compound & space group & case & theory & remark & result & experiment \\
\hline
RuHfSr$_{2}$O$_{6}$ & I4/m & +2.4% uniaxial strain along [100] & GGA-PBEsol & - & near-Fermi-level density of states (DOS, window half-width ≈ 0.2 eV) 0.271 states/eV per atom; spin polarization near the Fermi level -91.44 %; maximum site-projected spin moment 1.382 Bohr magnetons; total energy per atom referenced to zero strain 4.357 meV/atom; uniaxial stress (tension positive) 4.794 GPa & - \\
CrTiNbN3 & P3m1 & - & GGA-PBEsol & - & volume per atom 9.4 Å³ per atom & - \\
NbZr$_{3}$O$_{8}$ & Pmmm & - & GGA-PBEsol & - & ΔH$_{f}$ -3.24 eV/atom & - \\
ScLu$_{3}$S$_{4}$ & Pm$\bar{3}$m & - & r²SCAN & - & computed band gap 0.00 eV & - \\
copper(II) bromide & C2/m & at 3 GPa & r²SCAN & - & computed band gap 0.00 eV & - \\
SnZn$_{2}$GeN$_{4}$ & Pc & - & PBE+D3(BJ) & - & m$_{h}$* (harmonic average over directions) 0.312 m_e & - \\
PbMg & P4/mmm & +3.6% biaxial strain in the (001) plane & GGA-PBE & - & near-Fermi-level density of states (DOS, window half-width ≈ 0.2 eV) 0.454 states/eV per atom; ⟨v$_{F}$⟩ 11.91 10⁵ m/s; ⟨σ$_{∥}$⟩ (tension positive) 0.832 GPa & - \\
K4HF3 & P4/mmm & - & SevenNet-0 (machine-learned potential) & without LO-TO splitting & ω$_{max}$(Γ) 695 cm^-1 & - \\
antimony tetroxide & Fm$\bar{3}$m & - & r²SCAN & doubtful & total-energy difference E − E_C2/c 504.9 meV/atom & - \\
InSc$_{3}$N$_{4}$ & C2/m & -0.8% biaxial strain in the (100) plane & SevenNet-l3i5+D3(BJ) (machine-learned potential) & - & volume per atom 11.5 Å³ per atom & - \\
Hg4ZnS5 & R3m & -1.6% biaxial strain in the (10-10) plane & GGA-PBE & - & volume per atom 25.1 Å³ per atom & - \\
CsScSeTe & Pmm2 & - & DFT-LDA & doubtful: it includes the strain energy of another functional's geometry & ΔH$_{f}$ -1.14 eV/atom & - \\
smithsonite (zinc carbonate) & - & +1.5% uniaxial strain along [1-100] & GGA-PBEsol & - & a-axis lattice constant 4.703 Å; lattice parameter c 14.80 Å; calculated density 4.452 g/cm^3; avg. NN distance r$_{NN}$ 1.451 Å; minimum first-shell distance around Zn 2.091 Å; largest Zn–ligand distance in the first coordination shell 2.125 Å & unstrained ZnCO3 (R-3c): a = 4.646, c = 15.002 Å (single crystal, single-crystal X-ray diffraction); unstrained ZnCO3 (rhombohedral, R-3c): density = 4.398 g/cm³ \\
GaInCu$_{2}$O$_{4}$ & P$\bar{3}$m1 & - & mBJ & - & electron effective mass 0.56 m_e & - \\
AlIn$_{3}$O$_{6}$ & R3 & +1.6% biaxial strain in the (0001) plane & revPBE & - & electron effective mass 0.19 m_e & - \\
β-quartz germanium dioxide & P6$_{2}$22 & - & GGA-PBE & - & calculated density 3.390 g/cm^3; avg. NN distance r$_{NN}$ 1.766 Å; a-axis lattice constant 5.449 Å; lattice parameter c 5.979 Å; shortest Ge nearest-neighbor distance 1.766 Å & GeO2 (phase not stated): density = 4.228 g/cm³ (given as specific gravity) \\
NbTaLi$_{2}$O$_{6}$ & R3 & +1.6% biaxial strain in the (0001) plane & mBJ & doubtful & m$_{h}$* (harmonic average over directions) 2.774 m_e & - \\
TaPb$_{2}$LaO$_{6}$ & C2/m & -3% biaxial strain in the (001) plane & GGA-PBEsol & - & electron effective mass 0.37 m_e & - \\
AlIn$_{2}$N$_{3}$ & Imm2 & -3.6% uniaxial strain along [001] & GGA-PBEsol & - & a-axis lattice constant 3.407 Å; b-axis length 10.30 Å; lattice parameter c 4.615 Å; calculated density 6.123 g/cm^3; avg. NN distance r$_{NN}$ 1.978 Å; minimum first-shell distance around Al 1.883 Å & - \\
VCdAuF$_{6}$ & P$\bar{3}$1c & - & PBE+U & - & volume per atom 15.0 Å³ per atom & - \\
Al$_{2}$Zr$_{4}$CN & P$\bar{3}$1m & - & PET-OMat-S (machine-learned potential) & - & volume per atom 17.0 Å³ per atom & - \\
BaSnO3 & R-3c & - & r²SCAN & doubtful: it includes the strain energy of another functional's geometry & total-energy difference E − E_Imma 0.01 meV/atom & - \\
kyanite (Al$_{2}$SiO$_{5}$) & - & +3% uniaxial strain along [001], other dimensions held & r²SCAN & - & electron effective mass 0.41 m_e & - \\
Mg4HfSiO8 & C2/m & +1% uniaxial strain along [010] & SCAN & - & total energy per atom referenced to zero strain 0.539 meV/atom; uniaxial stress (tension positive) 1.817 GPa & - \\